Calculated properties

compound, space group, case, theory, calculated energy gap [eV], experiment
CoIr2In3, P-3m1, on the lattice of CoNi2In3, PBEsol+SOC, 0.00, -
monoclinic Ca4H6BrCl, "C2/m, no. 12", -, B3PW91, 3.06, -
tetragonal Fe5Nb4Sc, "P4/mmm, no. 123", -1.2% [100] uniaxial strain, vdW-DF2, 0.00, -
tetragonal CdCs2GeTe4, "I-42m, no. 121", -, evGW0@PBEsol, 2.06, -
rhombohedral MoAl3C4, "R-3m, no. 166", -, HSE, 0.00, -
hexagonal CsIBr2 (cesium dibromoiodate(I)), "P63/mmc, no. 194", -, HSE, 3.10, -
GaB2P3, Imm2, -, PBEsol+D3(BJ), 0.38, -
rhombohedral Al7As3Sb4, "R3, no. 146", -, HSEsol, 1.76, -
monoclinic SrTa2O6 (strontium metatantalate), "C2/m, no. 12", +1.5% (100) biaxial strain, GLLB-SC, 6.72, "unstrained SrTa2O6 (Pnma): band gap = 4.4 eV (powder, diffuse-reflection absorption spectroscopy)"
monoclinic C4MnNO5, "C2/c, no. 15", -, HSE06+D3(BJ), 3.50, -
Ni3Ag2In, C2, at 10 GPa, GGA-PBEsol, 0.00, -
monoclinic C4H12CuN2O4, "P21/c, no. 14", under 2 GPa, HSE06+D3, 3.89, -
chalcostibite copper antimony disulphide, -, under 4.5 GPa, r²SCAN, 0.94, "CuSbS2 (Pnma): optical gap = 1.4 eV (taken as an indirect edge, at an unstated temperature, by diffuse reflectance, on a powder)"
Si4CN3, Cmmm, -, HSE, 0.00, -
hexagonal Al6Ga2Mn, "P-6, no. 174", -, DFT-LDA, 0.00, -
trigonal Ti6O, "P-31c, no. 163", -, HSE, 0.00, -